Calculated properties

We ran r2SCAN meta-GGA on FeAlGe in Fddd and found that its B_0 is 110 GPa.
When the (20-1) surface of Sb2AsS2 in C2/m is calculated with r2SCAN+rVV10, the surface energy per unit area is 0.3 J/m2.
We ran r2SCAN meta-GGA on Sc₂CoGe₂ in C2/m and found that its net magnetic moment μ is 0.0 μ_B/atom.
When LiSbS in P4/nmm is calculated with r2SCAN meta-GGA, the average volume per atom is 23 A^3/atom.
When RhIr₅ in P4/mmm is calculated with r2SCAN+rVV10, the B_0 is 375 GPa.
When Cs₂Pt₃S₄ in Fmmm is calculated with r2SCAN meta-GGA, the average volume per atom is 27 A^3/atom. As measured, it has a volume of 26.22 Å³/atom (diffraction).
When the (10-1) surface of C3N3Cl3 in C2/c is calculated with r2SCAN+D4, the surface energy per unit area is 0.1 J/m2.
When Sc₂GeS in R3̄m is calculated with r2SCAN meta-GGA, the B_0 is 85 GPa.
When Al2Si2O7 in C2/c is calculated with r2SCAN+rVV10, the net magnetic moment μ is 0.0 μ_B/atom.
We ran r2SCAN meta-GGA on CaAl₂As₂O₇(0001) surface in R32 and found that its E_vac − E_VBM is 5.3 eV.
When the (101) facet of perovskite sodium uranate(V) is calculated with r2SCAN meta-GGA, the E_vac − E_VBM is 3.0 eV.
We ran r2SCAN+U on MoO2 in Pnma and found that its largest local moment is 1.24 μ_B, its net magnetization is 0.65 T, its magnitude of the spin polarisation P at the Fermi energy is 100 % and its energy of the lowest non-ferromagnetic order relative to the ferromagnetic state is 22 meV per magnetic atom.
When YAl₃N₄ in Pmn2₁ is calculated with r2SCAN meta-GGA, the average volume per atom is 12 A^3/atom.
When Mn24Al5 in I-43m is calculated with r2SCAN meta-GGA, the volumetric mass density is 6.15 g/cm³, the energy above the lowest-energy combination of other phases is 74 meV/atom, the cohesive energy E_c is 3.35 eV atom⁻¹ and the Fermi-level density of states is 0.56 per eV per atom.
We ran r2SCAN meta-GGA on TaIrSi in Pnma and found that its shear elastic modulus is 139 GPa and its Young's modulus of elasticity is 358 GPa.
We ran r2SCAN meta-GGA on Pr₂RhB₁₀ in Pbam (remark: 4f moments left out) and found that its net magnetic moment μ is 0.0 μ_B/atom.
We ran r2SCAN meta-GGA on ThSi2-type yttrium disilicide(107) surface in I4₁/amd and found that its workfunction is 3.9 eV. As measured, YSi2 (phase not stated) has a work function of 3.2 eV (thermionic emission).
When anticotunnite rubidium sulphide is calculated with AFQMC on cohesion (against r2SCAN), the ΔE_coh (AFQMC − DFT) is 0.03 eV atom⁻¹.
When MgAu2SnS4 in P2 is calculated with r2SCAN meta-GGA, the volumetric mass density is 5.75 g/cm³, the energy above the lowest-energy combination of other phases is 105 meV/atom and the cohesive energy E_c is 3.50 eV atom⁻¹.
When Hf₄NiGa(111) surface in P4/mcc is calculated with r2SCAN meta-GGA, the surface energy per unit area is 2.1 J/m2.
When Nb₄V₂Si₅(101) surface in Ibam is calculated with r2SCAN meta-GGA, the surface energy per unit area is 2.3 J/m2.
We ran r2SCAN+rVV10 on NbW4 in C2/m and found that its net magnetic moment μ is 0.0 μ_B/atom.
We ran PBEsol+DMFT at 600 K with a fixed double counting, paramagnetic on FeSiB in C2/m and found that its E_g (DMFT, paramagnetic) is 0.0 eV, its m*/m_band (DMFT) is 2.03, its Sommerfeld coefficient γ per formula unit from DMFT is 13.7 mJ/(mol K²), its largest equal-time local moment ⟨m_z²⟩^(1/2) from dynamical mean-field theory (DMFT) is 1.70 μ_B and its maximum single-axis long-lived local moment of the paramagnetic phase from DMFT is 0.50 μ_B.
When Hf₃RuRh₄ in Pbam is calculated with r2SCAN+DMFT at 600 K with a fixed double counting, the share of the density of states projected onto magnetic ions at the poorer gap edge in dynamical mean-field theory (0 if there is no gap or a wide band sets it) is 0.00 %.